Calculated properties

formula & symmetry & system & method & remark & volume [Å³ per atom] & experiment \\
\hline
Mo1 N4 Si2 V1 & P3m1 & - & DFT-HSE06 & - & 10.8 & - \\
In1 Rb1 Se1 & Cmcm & under uniaxial strain of +2% in the [010] direction & DFT (LDA) & - & 32.1 & - \\
As2 Ba2 Ni1 Zn1 & P$\bar{6}$m2 & - & PET-OMat-S (machine-learned potential) & - & 26.2 & - \\
B4 Ca1 Nb1 & P6/mmm & - & DFT-HSE06 & - & 10.4 & - \\
Hf1 Ru3 Zr2 & P4/mmm & - & DFT-HSE06 & - & 17.0 & - \\
ScBiSe3 & P21/m & - & DFT-PBEsol & - & 27.1 & - \\
Bi1 Cd2 P3 Si2 & C2 & - & MACE-MPA-0 (machine-learned potential) & - & 24.4 & - \\
Mo2 Se8 Zr1 & P$\bar{3}$m1 & - & HSE06+D3(BJ) & - & 26.5 & - \\
Be1 Sb4 Si2 Zn1 & I$\bar{4}$ & - & LC-ωPBE & - & 24.7 & - \\
C1 Hg1 N2 & R$\bar{3}$m & - & PET-OMAD-S (machine-learned potential) & - & 13.9 & C1 Hg1 N2 (P21/c): volume 15.25 Å³/atom (diffraction) \\
Ag1 Cu1 Hg1 S4 Sn1 & I$\bar{4}$ & ε$_{biax}$ = +2.25% in the (001) plane & DFT-HSE06 & - & 23.4 & - \\
Hf1 N3 Nb1 Ru1 & P312 & - & HISS & - & 10.7 & - \\
Ga1 In2 N3 & Imm2 & - & DFT (LDA) & - & 13.7 & - \\
As1 Cu3 Se2 Te2 & C2 & under uniaxial strain of +2% in the [001] direction & DFT-r2SCAN & - & 24.0 & - \\
Co1 Mn1 Se4 Zn2 & P$\bar{4}$2m & under uniaxial strain of +1.5% in the [001] direction & DFT-r2SCAN & - & 23.4 & - \\
Ni1 O1 Zr3 & Cmcm & ε$_{biax}$ = +1% in the (001) plane & vdW-DF2 & - & 17.4 & - \\
3C-SiC & F-43m & +0.5% biaxial strain in the (110) plane & AM05 & - & 10.4 & unstrained SiC (F-43m): volume 10.35 Å³/atom (diffraction) \\
Al1 Cu4 & Cmmm & - & GAM & - & 14.8 & - \\
rhombohedral Sb & R-3m & - & MACE-MPA-0 (machine-learned potential) & doubtful: it relaxed to a cell whose proportions differ from the given one's by over 8% & 32.4 & volume 29.99 Å³/atom (78 K, diffraction) \\
Ga1 Pt1 Sc1 & P$\bar{6}$2m & - & DFT-PBEsol & - & 16.9 & - \\
Al1 As4 Ga2 In1 & Amm2 & - & PET-OMat-S (machine-learned potential) & - & 25.2 & - \\
Al3 Ni2 Ru1 & P$\bar{3}$m1 & - & DFT-r2SCAN & - & 12.3 & - \\
Sn2 Y1 Zn1 & P4/mmm & - & MACE-MPA-0 (machine-learned potential) & - & 23.4 & - \\
Bi1 O5 Ta1 & P4/n & - & optB88-vdW & - & 14.0 & - \\